Task: estimate the GFN1-xTB (tight binding) result for WSe2 (tungsten diselenide) in P-6m2, No. 187 (under an applied pressure of 0.5 GPa).
Answer: volume 19.2 Å³ per atom
Experimentally, WSe2 (P63/mmc) at ambient pressure has a volume of 20.15 Å³/atom (diffraction).

Q: What does DFT-PBEsol give for BiNbO4 (bismuth niobate) in Cmc2_1, No. 36?
A: The volume is 13.7 Å³ per atom.
Measurements on BiNbO4 (P-1) find a volume of 13.55 Å³/atom (diffraction).

Q: What does DFT-r2SCAN give for BiAsO4 in I41/a?
A: The volume is 12.7 Å³ per atom.
Experimentally, it has a volume of 12.58 Å³/atom (diffraction).

Q: What does DFT-r2SCAN give for SrCo2O3 in Cmmm, No. 65?
A: The volume is 13.0 Å³ per atom.

Q: What does PET-OMat-S (machine-learned potential) give for Li5Co2S4Br in Imm2, No. 44?
A: The volume is 16.8 Å³ per atom.

Task: estimate the MACE-MPA-0 (machine-learned potential) result for TiFe2In in P4/mmm, No. 123.
Answer: volume 14.4 Å³ per atom

Q: What does DFT-PBEsol give for YTaO4 (yttrium tantalate) in Cmc2_1, No. 36?
A: The volume is 13.1 Å³ per atom.
In experiments on YTaO4 (P2/c), the volume is 12.21 Å³/atom (diffraction).

Task: estimate the PET-OMat-S (machine-learned potential) result for Ca2Ga2O5 in Ima2, No. 46 (+2% isotropic strain within the (001) plane).
Answer: volume 12.9 Å³ per atom

Q: What does PET-MAD-S 1.6 (machine-learned potential) give for Al4BN4As in R3m (at 1 GPa)?
A: The volume is 11.6 Å³ per atom.

Q: What does HSE06+D3 give for C3H5ClN2O in P21/c?
A: The volume is 10.6 Å³ per atom.
Measurements on C3H5ClN2O (P21/c) find a volume of 10.48 Å³/atom (173 K, diffraction).

Task: estimate the DFT-HSE06 result for BaPb4Te5 in Immm, No. 71.
Answer: volume 36.4 Å³ per atom

Task: estimate the SevenNet-l3i5 (machine-learned potential) result for TaPtNi2 in P4/mmm, No. 123.
Answer: volume 13.6 Å³ per atom

Q: What does PET-MAD-S 1.6+D3(BJ) (machine-learned potential) give for Rb2Li2ZrSe4 in C222?
A: The volume is 29.0 Å³ per atom.

Q: What does DFT-r2SCAN give for Ba2Mn3O5 in Immm, No. 71?
A: The volume is 14.7 Å³ per atom.

Task: estimate the PET-MAD-S 1.6 (machine-learned potential) result for Zr2TiMoN4 in P2/m (-1.5% biaxial strain in the (100) plane).
Answer: volume 10.8 Å³ per atom

Task: estimate the r2SCAN+SOC result for ZnWN2 in P6_3/mmc, No. 194.
Answer: volume 9.8 Å³ per atom

Task: estimate the MACE-MPA-0 (machine-learned potential) result for Zr2MnCu in Immm, No. 71 (-3% isotropic strain within the (001) plane).
Answer: volume 16.5 Å³ per atom

Task: estimate the BLYP result for Ba2SrAlO in P4/mmm, No. 123.
Answer: volume 32.9 Å³ per atom

Q: What does r2SCAN+D3(BJ) give for SnAu2H8 in P-1, No. 2?
A: The volume is 11.1 Å³ per atom.

Task: estimate the DFT-PBEsol result for MgYPd4SnPb in C2/m (at 20 GPa).
Answer: volume 16.0 Å³ per atom

Task: estimate the DFT-r2SCAN result for LaY2RhPd2Al3 in Amm2 (+1.5% uniaxial strain along [001]).
Answer: volume 20.4 Å³ per atom

Task: estimate the DFT-r2SCAN result for ReFeCoGe in F-43m, No. 216.
Answer: volume 12.5 Å³ per atom

Task: estimate the DFT (LDA) result for BaBiF6 in R-3m, No. 166 (under an applied pressure of 8 GPa).
Answer: volume 13.9 Å³ per atom

Q: What does PET-MAD-S 1.6 (machine-learned potential) give for In2AlN2As in Cm, No. 8?
A: The volume is 16.8 Å³ per atom.